Calculations on face-centered cubic Ru with DFT (LDA) yield a volume of 13.2 Å³ per atom. In experiments on Ru (P63/mmc), the volume is 13.55 Å³/atom (diffraction). With DFT-PBEsol, we obtain for NiMn3Co4B4 (Amm2, orthorhombic) a volume of 8.6 Å³ per atom.